{"compound": "orthorhombic Y2TiO5", "space_group": "Pnma", "system": "(110) surface", "method": "DFT-r2SCAN", "specific surface energy [J/m^2]": 1.07}
{"compound": "Hg₂Fe₃Th", "space_group": "P6/mmm", "system": "(101̄1) face", "method": "DFT-r2SCAN", "remark": "perhaps lowered by a distortion", "specific surface energy [J/m^2]": 0.92}
{"compound": "Ir₃RhP₂", "space_group": "I4₁md", "system": "(110) face", "method": "DFT-r2SCAN", "work function Φ [eV]": 5.01}
{"compound": "Au₃CuPa₂", "space_group": "Pmm2", "system": "V_Cu⁰ center", "method": "DFT-r2SCAN", "vacancy-induced change in total magnetic moment [μB]": 0.12}
{"compound": "TiScCs₂O₃N", "space_group": "P2₁/m", "method": "r2SCAN+rVV10", "bulk modulus [GPa]": 57}
{"compound": "TaSbO₄F₂", "space_group": "P1̄", "method": "DFT-HSE06", "calculated Eg (direct) [eV]": 5.20}
{"compound": "BaHf12C3N12", "space_group": "C2/m", "method": "DFT-r2SCAN", "magnetic moment per atom [μB/atom]": 0.00}
{"compound": "NiZrAs", "space_group": "Pnma", "method": "DFT-r2SCAN", "shear modulus [GPa]": 77, "modulus of elasticity in tension [GPa]": 201}
{"compound": "Al₃MnSc₂", "space_group": "R3̄m", "method": "DFT-r2SCAN", "volume [Å³/atom]": 17.7}
{"compound": "V₂CuAg₅O₈", "space_group": "P1", "method": "DFT-r2SCAN", "volume [Å³/atom]": 14.0}
{"compound": "Ru7RhGe12", "space_group": "P-4", "method": "DFT-r2SCAN", "E_f [eV per atom]": -0.31}
{"compound": "Mo₈IrSc₇O₃₂", "space_group": "C2/m", "method": "DFT-HSE06", "magnetic moment per atom [μB/atom]": 0.00}
{"compound": "Sr₅GdYAlB₆NO₁₇", "space_group": "P1", "method": "DFT-r2SCAN", "remark": "the magnetic order is undecided", "magnetic moment per atom [μB/atom]": 0.22}
{"compound": "HgTe (mercury telluride)", "space_group": "Pmmn", "method": "r2SCAN+rVV10", "shear modulus [GPa]": 11, "modulus of elasticity in tension [GPa]": 28, "measured": "HgTe (F-43m): shear modulus 14.7 GPa, Young's modulus 39.4 GPa (290 K, Hill average from single-crystal stiffnesses)"}
{"compound": "Nb₂S₃", "space_group": "P3̄1m", "method": "DFT-PBEsol", "calculated E_gap [eV]": 0.00}
{"compound": "Zn₃CuBa₄Si₁₉", "space_group": "R3c", "system": "(0001) face", "method": "DFT-r2SCAN", "specific surface energy [J/m^2]": 0.93}
{"compound": "Bi₈Rh₅", "space_group": "P2/m", "method": "r2SCAN+rVV10", "bulk modulus [GPa]": 65}
{"compound": "BiGaFe₄", "space_group": "P6̄2m", "method": "DFT-r2SCAN", "Wulff-averaged surface energy [J/m^2]": 1.02, "largest {hkl} Wulff area fraction [%]": 62, "flatness of the minimum-surface-energy crystal shape": 1, "elongation of the Wulff shape": 1.55, "sphericity (Wulff construction)": 0.91, "formation energy ΔEf for a 5 nm crystallite [eV per atom]": 0.262}
{"compound": "Sr5Cu6O8", "space_group": "Im-3m", "method": "DFT-r2SCAN", "calculated E_gap [eV]": 1.86}
{"compound": "PdCo", "space_group": "Cmcm", "system": "(021) face", "method": "RPBE", "work function Φ [eV]": 4.32}
{"compound": "AlGaCu", "space_group": "F4̄3m", "system": "(100) face", "method": "DFT-r2SCAN", "work function Φ [eV]": 4.29}
{"compound": "ThMn₇Ag₈F₄₈", "space_group": "P1̄", "method": "DFT-HSE06", "calculated E_gap [eV]": 2.54}
{"compound": "CaMnSi", "space_group": "P4/nmm", "system": "(001) surface", "method": "RPBE", "E_ads(N) from RPBE [eV]": -0.06}
{"compound": "BaNiCu4", "space_group": "P-6m2", "system": "(20-21) surface, no spin", "method": "DFT-r2SCAN", "specific surface energy [J/m^2]": 1.00}